Computed values

Sn₂GeSeTe₂ (P3m1, #156) was studied in GGA-PBEsol, where its C33 equals 53.68 GPa, its C44 equals 38.32 GPa, its isotropic Poisson ratio (VRH) equals 0.233, its polycrystalline P-wave velocity equals 3.544 km/s, its isotropic aggregate V_S equals 2.091 km/s and its Debye characteristic temperature from elastic data equals 227.4 K.
Within GGA-PBE, a neutral Mgᵢ center in CaMgC₄ (Cm, #8) (relative to the pure elements, supercell of 24 atoms) is found to have a defect formation enthalpy ΔH_f of 1.6 eV.
Within r²SCAN, a (001) slab of TiGeSi (P2/c, #13) (d_slab = 8.6 Å) is found to have an electronic density of states near the Fermi level (within about 0.2 eV) of 0.629 states/eV per atom.
Within PBE+D4, a (001) slab of anticotunnite sodium sulfide (d_slab = 12.5 Å) is found to have an ionization potential of 3.9 eV.
A (112̄0) slab of ordered ZnS₀.₆Se₀.₄ (R3m, #160) (d_slab = 3.9 Å) was studied in GGA-PBEsol, where its calculated electronic band gap equals 2.8 eV.
PtCoO2 (R-3m) (under -2.25% of biaxial strain in the (0001) plane (on the ordered crystal's own axes)) was studied in GGA-PBE, where its a equals 2.788 Å and its lattice parameter c equals 18.11 Å. When unstrained PtCoO2 (delafossite, R-3m) is measured, a = 2.82, c = 17.8 Å.
Within GGA-PBEsol, a (112̄0) slab of ordered InAs₀.₈Sb₀.₂ (R3m, #160) (d_slab = 8.7 Å) is found to have a surface energy of 0.5 J m-2.
The (100) surface of GaAl4Sb5 (Imm2) (6.5 Å film) was studied in GGA-PBEsol, where its electron affinity equals 4.9 eV.
Within r²SCAN, Zr₅Bi₃As (P6₃/mcm, #193) is found to have an electronic density of states near the Fermi level (within about 0.4 eV) of 0.572 states/eV per atom.
Within DFT-LDA, a two-dimensional (2D) nanosheet of TaMoSe₄ (Cm, #8) (1L) (remark: doubtful: it includes the strain energy of another functional's geometry) is found to have a formation energy per atom of -0.7 eV/atom.
Within GGA-PBEsol, a Ga(Si) center (site 2 of 3) in NbSi₃C₄ (P3m1, #156) (1/12 substitution) is found to have an energy of substitution of 1.4 eV.
Within r²SCAN, a (110) slab of RuCuAl₂ (P4/mmm, #123) (d_slab = 4.3 Å) is found to have a surface energy of 1.9 J m-2.
ZnIn2Te2Se2 (Fmm2) was studied in rSCAN, where its calculated electronic band gap equals 0.8 eV.
ordered Mg₀.₅Cd₀.₅Se₀.₇₅S₀.₂₅ (Cm, #8) was studied in PET-OMAD-S (machine-learned potential), where its modulus of rigidity (Hill average) equals 13.68 GPa, its VRH Young's modulus equals 37.62 GPa, its maximum zone-centre vibrational frequency of the computational cell equals 315.8 1/cm, its mixing energy relative to MgCdS₂ and MgCdSe₂ in the P3m1 structure equals 10.79 meV/atom, its isotropic Poisson ratio (VRH) equals 0.375 and its polycrystalline P-wave velocity equals 3.988 km/s.
Within HSE06@PBE, a (010) slab of InGaS₃ (Cc, #9) (d_slab = 13.3 Å) is found to have a calculated lowest direct bandgap of 2.576 eV. Experiment gives bulk InGaS3 (P61) a band gap of 2.73 eV (imaging spectroscopic ellipsometry).
delafossite PdCoO₂ (R3̄m, #166) was studied in DFT-LDA, where its average volume per atom equals 10 Å³ per atom.
Within GGA-PBEsol, a (101̄0) slab of FeCo₂Si₆ (P3̄m1, #164) (d_slab = 13.0 Å) (remark: doubtful) is found to have a vacuum work function of 4.8 eV.
ordered K₀.₅Na₀.₅Ta₀.₅Nb₀.₅O₃ (R3m, #160) was studied in mBJ (remark: doubtful), where its directionally averaged hole effective mass (harmonic mean) equals 2.286 m₀.
Within GGA-PBE, a (100) slab of PtNi₃ (C2/m, #12) (d_slab = 12.7 Å) is found to have a vacuum work function of 5.2 eV.
C substituting for N (site 3 of 3) in Al4N3P (P3m1) (8.33% C) was studied in rSCAN, where its electronic density of states near the Fermi level (within about 0.4 eV) equals 0.047 states/eV per atom.
Within GGA-PBEsol, Co₂Ag (I4/mmm, #139) is found to have a formation energy per atom of 0.3 eV/atom.
A neutral V(S) center (site 2 of 2) in ordered PtSSe₀.₅Te₀.₅ (P3m1, #156) (relative to the pure elements, supercell of 24 atoms) was studied in PET-OMAD-S (machine-learned potential) (remark: doubtful: it includes the strain energy of another functional's geometry), where its defect formation enthalpy ΔH_f equals 1.9 eV.
A (001) slab of AgCuSn (I4/mmm, #139) (d_slab = 12.8 Å) was studied in GGA-PBE, where its mean nearest-neighbour (NN) spacing equals 2.742 Å, its slab thickness between the outermost nuclei equals 10.20 Å and its shortest interatomic distance equals 2.706 Å.
A (0001) slab of hexagonal lutetium oxide (d_slab = 11.4 Å) was studied in PET-OMAD-S (machine-learned potential), where its surface energy equals 0.3 J m-2.